Calculated properties

crystal & symmetry & case & experimental value & theory & remark & result \\
\hline
ZrZn2 & P63/mmc & - & - & LDA (VWN) & - & electronic DOS in a window of about ±0.2 eV centered on the Fermi energy 0.337 states/eV per atom \\
elemental nitrogen & No. 194 & at a pressure of 0.5 GPa & - & MACE-MPA-0+D3(BJ) (machine-learned potential) & - & atomic volume 21 Å3/atom \\
Cd3ZnTe4 & R3m & - & - & PBEsol & - & CBM effective mass 0.06 m_0 \\
Cs$_4$AuBr$_3$ & No. 65 & - & - & GAM & - & K$_0$ 11 GPa \\
TaS4 & P4/mcc & - & - & PET-OMAD-S (machine-learned potential) & - & atomic volume 18 Å3/atom \\
Ta$_4$Zr$_2$C$_3$ & No. 156 & - & - & PET-OMAD-S (machine-learned potential) & - & K$_0$ 184 GPa \\
ScAlSb$_2$S$_6$ & No. 160 & - & - & MS1 & doubtful: it includes the strain energy of another functional's geometry & enthalpy of formation -0.8 eV per atom \\
LaAuGa$_6$ & No. 123 & at a pressure of 10 GPa & - & HSE06 & - & electronic DOS in a window of about ±0.2 eV centered on the Fermi energy 0.180 states/eV per atom \\
HP3-silicon(IV) sulfide & - & biaxially strained by +1.6% in the (100) plane, cell otherwise fixed & - & SG4 & - & calculated VBM–CBM gap 3.1 eV \\
alpha-molybdenum(IV) telluride & - & uniaxial strain ε = -0.5% along [11$\bar{2}$0] & unstrained MoTe2 (P63/mmc): highest zone-centre phonon 290 cm⁻¹ (micro-Raman) & r²SCAN+rVV10 & without LO-TO splitting & highest-frequency Γ mode without LO–TO splitting 293 cm^-1 \\
MgAu$_5$As & No. 123 & - & - & HSE06 & - & lowest optical phonon frequency at Γ (imaginary shown as negative) 50.20 cm^-1 \\
TaAlRu$_4$ & No. 216 & - & - & r²SCAN & without LO-TO splitting & highest-frequency Γ mode without LO–TO splitting 354 cm^-1 \\
NiB$_4$ & No. 166 & biaxially strained by -2% in the (0001) plane & - & PBEsol & - & atomic volume 7 Å3/atom \\
Cs$_2$SrCdBr$_6$ & No. 225 & - & - & HSE06 & - & theoretical density 4.077 g/cm^3; mean nearest-neighbour distance 3.060 angstrom; a-axis length 11.55 angstrom; avg. NN distance at the Sr site (6 neighbors) 2.997 angstrom \\
Zr$_3$HfZn$_4$ & No. 123 & - & - & r²SCAN & - & electronic DOS in a window of about ±0.2 eV centered on the Fermi energy 0.246 states/eV per atom \\
RhK$_2$CsCl$_6$ & R$\bar{3}$ & at 6 GPa & - & HSE06 & - & atomic volume 25 Å3/atom \\